First-principles data

tetragonal Ti2Co2In (101) (space group P4/mbm), 10.7 Å thick | DFT (r2SCAN) | work function: 3.7 eV
trigonal germanium (space group P-3m1), vanadium on a lattice site, 1/36 substitution | DFT-PBEsol (remark: doubtful) | substitution energy: 2.3 eV
tetragonal ScHf2Si2 (space group P4/mbm), Sn-on-Si substitution, 1/12 substitution | DFT (r2SCAN) | density of states within about 0.4 eV of the Fermi level: 0.744 states/eV per atom
orthorhombic Mg2Pt5Au (space group Pbam), neutral Mg vacancy, supercell size: 32 atoms | DFT (r2SCAN) | mean outward shift of the defect site's first shell of neighbours: -0.037 Å | largest shift of a host atom: 0.097 Å
tetragonal Ru2CuO6 (space group P4_2/mnm), neutral Cu vacancy, vs. pure elements, 36 atoms/cell | hybrid DFT (HSE06) (remark: doubtful: it includes the strain energy of another functional's geometry) | formation energy: 2.0 eV
orthorhombic magnesium orthovanadate (space group Cmce), Sb-on-Mg substitution (site 2 of 2), 1/6 substitution | DFT-PBEsol | net spin moment of the cell: 1 μB | largest spin moment on one atom: 0.310 μB
MnS2O6F2 (space group P-3), sheet, 3 layers | r2SCAN+rVV10 | ionization energy: 6.5 eV
hexagonal HfCoAl (space group P-62m) | DFT (r2SCAN) | volume: 15 Å³ per atom
orthorhombic CdZn3O4 (space group Pmn2_1), Br-on-O substitution (site 1 of 3), 1/16 substitution | r2SCAN+rVV10 | calculated widest gap near the Fermi level: 0.796 eV | calculated gap between filled and empty levels: 0.000 eV; vs experiment: CdZn3O4 (alloy, P63mc): band gap 2.46 eV (film, near-band-edge luminescence)
monoclinic Li4BaSrO4 (space group C2/m) | DFT (r2SCAN) (remark: doubtful: it includes the strain energy of another functional's geometry) | energy of mixing from Li2SrO2 and Li2BaO2 in the P-3m1 structure: 12.35 meV/atom
VW2B2 (space group P4/mbm), Ti substituting for V, 1 in 6 | optB88-vdW (remark: doubtful: it includes the strain energy of another functional's geometry) | substitution energy: -0.2 eV
SrRhGe2Si (space group I4mm), neutral Rh vacancy, 45-atom cell, from the pure elements | DFT (r2SCAN) | formation energy: 2.5 eV
monoclinic In7N3P3As (space group Cm) | DFT (r2SCAN) | lattice constant a: 12.99 Å | lattice constant b: 3.913 Å | lattice constant c: 11.70 Å | β of the conventional cell: 94.92 °
rhombohedral CoNiCu2 (11-20) (space group R-3m), 3.7 Å thick | optB88-vdW | magnetic moment: 0.6 μB per atom
BaS3 (space group Aea2), (100) surface, 6.8 Å film | DFT (r2SCAN) | surface energy: 0.3 J/m²
tetragonal Mg2ZrPt9 (space group P4/mmm), neutral Mg-on-Pt antisite defect (site 1 of 4), supercell size: 24 atoms | DFT (r2SCAN) | mean outward shift of the defect site's first shell of neighbours: -0.019 Å | largest shift of a host atom: 0.034 Å